Ti<sub>2</sub>TaTe<sub>2</sub> (I4/mmm)
functional: DFT (PBE)
calculated electronic band gap: 0.00 eV

LiBiS<sub>2</sub> (R-3m)
functional: r2SCAN+rVV10
total magnetic moment per atom: 0.00 μ_B/atom

V<sub>2</sub>MoO<sub>8</sub> (P1), gap: HSE06
functional: the Bethe-Salpeter equation (on r2SCAN's bands)
S<sub>1</sub> exciton binding energy (BSE): 1.270 eV
energy of the first bright exciton relative to the lowest singlet exciton: 338 meV
first bright exciton's total oscillator strength: 0.53 per nm³
lowest bright exciton oscillator strength for optimally polarised light: 1.6 per nm³
E(S<sub>1</sub>) − E(T<sub>1</sub>): 189.8 meV

TaNb<sub>2</sub>MoS<sub>8</sub> (Cm)
functional: r2SCAN+rVV10
formation energy from the elements: -1.15 eV/atom

FeNb2O6 (C2/m)
functional: r2SCAN+U
density: 5.31 g/cm3

La<sub>3</sub>Y<sub>2</sub>Sb<sub>3</sub>As (P6<sub>3</sub>/mcm)
functional: the learned potential PET-MAD, at its own relaxed structure and not DFT's
volume after relaxation with a machine learning potential: 29.44 Å³ per atom
E<sub>f</sub> (MLIP energies, MLIP-relaxed geometries): -1.333 eV/atom
ML-potential decomposition energy (negative if stable, all structures relaxed with the same potential): 105 meV/atom

RbMoBr4 (P4/mmm)
functional: r2SCAN+U+rVV10
volume: 37.9 Å³ per atom

SrLaTcN<sub>4</sub> (Pnma)
functional: HSE06 hybrid DFT
calculated electronic band gap: 2.70 eV

thorium orthosilicate (I4<sub>1</sub>/amd)
functional: r2SCAN0
formation energy from the elements: -3.72 eV/atom
lab value: formation enthalpy = -2144 kJ/mol (powder, 298 K, oxide melt solution calorimetry)

LiRh(CO<sub>3</sub>)<sub>2</sub> (R-3)
functional: r2SCAN meta-GGA
volume: 9.1 Å³ per atom

manganese(II) tellurite (Pnma)
functional: DFT (PBEsol)
total magnetic moment per atom: 0.00 μ_B/atom

RbAuI<sub>4</sub> (P2<sub>1</sub>/c)
functional: HSE06 hybrid DFT
calculated direct gap E<sub>g</sub>^dir: 1.89 eV
density: 4.83 g/cm3
decomposition energy (negative if stable): -4 meV/atom

TlInBr<sub>2</sub> (Amm2)
functional: HSE06 hybrid DFT
calculated electronic band gap: 2.05 eV

Ti<sub>5</sub>PdSb<sub>2</sub> (P-4m2)
functional: r2SCAN meta-GGA
shear modulus μ: 62 GPa
Young modulus: 162 GPa

Mg2PN3 (Cmc21), ion: Mg, by: vacancy, directions: 1
functional: a learned potential (on structures that it relaxed and DFT didn't)
diffusion barrier of magnesium vacancies along the easiest route, computed with a machine-learning force field (MLFF): 0.85 eV

RbLi2As (Pmmn, No. 59)
functional: r2SCAN+rVV10
formation energy from the elements: -0.70 eV/atom